DFT results

When xenotime YPO4 (I41/amd) (+6.75% shear strain between [100] and [001]) is calculated with DFT (LDA), the calculated VBM–CBM gap is 5.82 eV. In experiments on unstrained YPO4 (I41/amd), the optical gap is 8.55 eV (powder, 7 K, exciton peak in VUV luminescence excitation spectrum).
When monoclinic SnGeO<sub>4</sub> (Cc, monoclinic) (at the lattice parameters of SnSiO<sub>4</sub>) is calculated with HSE06@PBE, the calculated VBM–CBM gap is 4.38 eV.
We ran GLLB-SC on monoclinic SnSiO<sub>4</sub> (P2<sub>1</sub>/c, monoclinic) (+2.4% (001) biaxial strain) and found that its calculated VBM–CBM gap is 4.19 eV.
When monoclinic Li<sub>2</sub>TaNbO<sub>6</sub> (C2/c, monoclinic) is calculated with HSE06@PBE, the calculated VBM–CBM gap is 5.81 eV.
We ran rSCAN on Ga2Al3BP6 (P3m1) and found that its calculated VBM–CBM gap is 0.84 eV.
When cubic SrTiO3 (Pm-3m) (-2% uniaxial strain along [001]) is calculated with DFT-HSE06, the calculated VBM–CBM gap is 3.26 eV. In experiments on unstrained SrTiO3 (perovskite, Pm-3m), the band gap is 3.3 eV.
When Zn2SSe (P-4m2) is calculated with HSE06@PBE, the calculated VBM–CBM gap is 2.50 eV.
We ran DFT-HSE06 on AuCu3OS (R3m) (on the lattice of AgCu3OS) and found that its calculated VBM–CBM gap is 1.13 eV.
When rhombohedral Tl<sub>4</sub>C<sub>3</sub> (R-3m, rhombohedral) is calculated with DFT-PBEsol, the calculated VBM–CBM gap is 0.00 eV.
When trigonal Nb<sub>2</sub>W<sub>2</sub>S<sub>5</sub>Se<sub>3</sub> (P3m1, trigonal) is calculated with DFT-PBE, the calculated VBM–CBM gap is 0.00 eV.
We ran PW91 on LiMnSnO4 (Pmc21) (spins ferromagnetic) and found that its calculated VBM–CBM gap is 0.35 eV.
When monoclinic Sc<sub>6</sub>Se<sub>2</sub>Te<sub>7</sub> (C2/m, monoclinic) is calculated with DFT-HSE06, the calculated VBM–CBM gap is 1.36 eV.
We ran HSE06@PBE on β-LiGaO<sub>2</sub> and found that its calculated VBM–CBM gap is 5.03 eV. In the lab, it shows a band gap of 5.6 eV (orthorhombic).
We ran HSE06@PBE on monoclinic Ge<sub>2</sub>BiSbS<sub>5</sub> (Cm, monoclinic) (-1.5% axial strain along [001] at fixed cross-section) and found that its calculated VBM–CBM gap is 0.59 eV.
When monoclinic CdHgZn<sub>2</sub>S<sub>4</sub> (Cm, monoclinic) (-1.2% (010) biaxial strain) is calculated with PBE0@PBE, the calculated VBM–CBM gap is 2.59 eV.
We ran GW (G0W0@PBEsol) on orthorhombic AlGaB<sub>2</sub>N<sub>4</sub> (Amm2, orthorhombic) and found that its calculated VBM–CBM gap is 4.43 eV.